GGA-PBE predicts that cubic Sc3CBi (space group Pm-3m) has a cell volume per atom of 19.1 Å3/atom.

r²SCAN predicts that monoclinic Ca2Y2BeN4 (space group C2/m) has a net spin moment of 0.00 μB/atom.

r²SCAN predicts that tetragonal Na2TlInS4 (space group I-4) has a net spin moment of 0.00 μB/atom.

r²SCAN predicts that monoclinic TcP2O7 (space group C2/c) has a calculated band gap of 2.19 eV.

HSE predicts that hexagonal GST-225 (space group P-3m1) has a calculated band gap of 0.56 eV. As measured, Ge2Sb2Te5 (P-3m1) has an optical gap of 0.5 eV (hexagonal).

r2SCAN+U gives orthorhombic CaMoO3 (space group Pnma) a calculated density of 5.09 g/cc. As measured, CaMoO3 (Pnma) has a density of 5.171 g/cm³ (perovskite type, X-ray cell volume).

r²SCAN gives rhombohedral Rb3Mo2Cl9 (space group R3m) a cell volume per atom of 28.4 Å3/atom. When Rb3Mo2Cl9 (P63/mmc) is measured, the volume is 27.00 Å³/atom (diffraction).

r²SCAN gives tetragonal SrYCuCoO5 (space group P4mm) a calculated density of 5.76 g/cc, an energy relative to competing phases of 38 meV per atom and an atomisation energy per atom of 5.48 eV/atom.

G0W0@r2SCAN, before the exciton predicts that rhombohedral K4SeBr2 (space group R-3m) has a calculated Eg (G0W0, no excitonic correction) of 4.64 eV.

r²SCAN predicts that orthorhombic Li4SmMg3 (space group Cmcm) (remark: 4f levels left out) has a calculated band gap of 0.00 eV.

HSE gives monoclinic RbNaMgO2 (space group C2/c) a calculated minimum direct energy gap of 4.26 eV.

r²SCAN predicts that hexagonal Be(BF4)F (space group P-62c) has a formation enthalpy of -3.19 eV/atom.

r²SCAN gives cubic CaIn (space group Pm-3m) a calculated density of 4.55 g/cc, an energy relative to competing phases of 7 meV per atom, an atomisation energy per atom of 2.82 eV/atom and a D(EF) of 0.43 per eV per atom.

r²SCAN predicts that orthorhombic YIn (space group Cmcm) has a site magnetic moment (max.) of 0.08 Bohr magnetons, a Js of 0.04 T, an absolute DOS spin polarization at EF of 34 % and an energetic preference for ferromagnetism over the lowest-lying alternative ordering of 4 meV per magnetic atom.

HSE predicts that trigonal CsRbGeF6 (space group P3m1) has a calculated minimum direct energy gap of 8.45 eV and a calculated density of 4.05 g/cc.

r²SCAN gives RaGdMn2O5 (space group P4/mmm) a calculated band gap of 0.00 eV.

GGA-PBE predicts that PaUTiO6 (space group Pc) (metal: Li, role: anode) has an average voltage vs. Li down to 0.05 V of 0.31 V, a specific capacity Q for Li at potentials ≥ 0.05 V of 514 mAh/g and a volume expansion on discharge to 0.05 V vs. Li metal of 82 %.

GGA-PBE predicts that tetragonal ErFeSi (space group P4/nmm) has a bulk modulus K of 104 GPa.

r²SCAN predicts that Cs3Pb4O6 (space group R3) has a calculated density of 5.65 g/cc, an energy relative to competing phases of 123 meV per atom, an atomisation energy per atom of 3.56 eV/atom and a D(EF) of 0.14 per eV per atom.

r2SCAN+rVV10 gives Cs2AgBiI6 (space group I4/m) a cell volume per atom of 42.8 Å3/atom.

HSE predicts that NaLiSb4 (space group C2/m) has a formation enthalpy of -0.24 eV/atom.

r²SCAN gives trigonal La2MoO6 (space group P-3m1) a net spin moment of 0.00 μB/atom.

HSE predicts that Cs6PI3 (space group R-3c) has a calculated band gap of 0.79 eV.

r²SCAN predicts that trigonal LaGa2(BO3)3 (space group P321) has a cell volume per atom of 10.2 Å3/atom.